Computed values

Formula  Space group  System  Method  Volume [A^3/atom]  lab value
AgCu3In2  Amm2  -  MACE-MPA-0 (machine-learned potential)  16.4  -
HFeO2  C2/c  -  GGA-PBEsol  8.6  HFeO2 (Cmc21): volume = 9.32 Å³/atom (diffraction)
AlRhMnTa  F-43m  -  PET-OMat-S (machine-learned potential)  14.2  -
In2Mg2O5  P6_3/mmc  -  r²SCAN  13.0  -
ZrSiO4  P321  -  r²SCAN  20.2  ZrSiO4 (I41/amd): volume = 10.88 Å³/atom (diffraction)
GaTi  P4/nmm  -  WC  16.1  -
V2SeS  C2/m  -2.25% uniaxial strain along [010]  PET-MAD-S 1.6 (machine-learned potential)  14.3  -
Ti3HfSi3Ge  Pm  -  PET-OMAD-S (machine-learned potential)  15.4  -
Y2CsCAs  P4mm  under biaxial strain of +0.5% in the (001) plane  GGA-PBE  35.3  -
ZrHfCN  R3m  -  GGA-PBEsol  12.1  -
MoTiHf2N4  P4mm  external pressure of 6 GPa  PET-OMAD-S (machine-learned potential)  10.4  -
MgSiO3  Pbcn  under biaxial strain of +1.2% in the (001) plane  rigid-ion Morse (force field)  11.2  unstrained MgSiO3 (Pbcn): volume = 11.19 Å³/atom (diffraction)
TiHfC  R3m  under biaxial strain of -1% in the (0001) plane  MACE-MPA-0 (machine-learned potential)  14.5  -
Au7Fe  I4/mmm  ε_[110] = +2%, uniaxial  PET-OMat-S (machine-learned potential)  17.5  -
NaBiV2O6  P1  -  PBE+U  11.8  -
GeSi7  R3m  under biaxial strain of -1.5% in the (0001) plane  Tersoff (force field)  19.9  -
V3TiO8  Cmmm  -  SevenNet-l3i5 (machine-learned potential)  10.4  -
cubic GeTe  Fm-3m  -  MACE-MPA-0 (machine-learned potential)  27.1  volume = 27.16 Å³/atom (diffraction)
Au3Cr3C  Fd-3m  -  GGA-PBE  14.6  -
VNb2HfC4  R3m  under biaxial strain of +1% in the (0001) plane  GGA-PBE  11.1  -
Li2TaNbO6  R3  +0.8% biaxial strain in the (0001) plane  AM05  10.8  -
W2Ta3C5  I4/mmm  external pressure of 2 GPa  PET-OMAD-S (machine-learned potential)  10.6  -
CsPtNiF6  Imma  -  PBE+U  17.2  -
FeO  Fm-3m  -  GGA-PBEsol  9.5  volume = 10.12 Å³/atom (298 K, diffraction)